DFT results

* tetragonal ordered ZnSe0.5S0.5 (P4/mmm, tetragonal), superlattice with 1/1 periodicity: WC density of states within about 0.4 eV of the Fermi level 0.314 states/eV per atom
* CaCdO2 (P4/mmm), 1 + 1 superlattice: HSE06 calculated band gap 1.79 eV; vs measured: Cd0.5Ca0.5O (alloy, Fm-3m): optical gap = 2.83 eV
* monoclinic SrCaAu2Zn2 (P21/c, monoclinic), superlattice with 2/2 periodicity: GGA-PBEsol energy of formation -0.58 eV/atom
* orthorhombic NbWC2 (Pmc21, orthorhombic), superlattice with 4/4 periodicity: r²SCAN mean distance from Nb to its 6 nearest neighbours 2.261 Å
* orthorhombic HfTaSi (Ima2, orthorhombic): HSE06 calculated band gap 0.00 eV
* tetragonal AgGaSeS (P-4m2, tetragonal), superlattice with 2/2 periodicity: r²SCAN bulk modulus 63 GPa
* hexagonal RbZnP (P63/mmc, hexagonal): optB88-vdW hole mass (harmonic mean over directions) 0.155 m_e, shear modulus (Hill average) 24.08 GPa, Young's modulus (Hill average) 58.38 GPa, elastic constant C11 92.52 GPa, elastic constant C12 24.67 GPa, elastic constant C13 8.98 GPa
* cubic Cr2As (Fm-3m, cubic): r²SCAN (remark: not the ground state; doubtful) energy of formation 0.09 eV/atom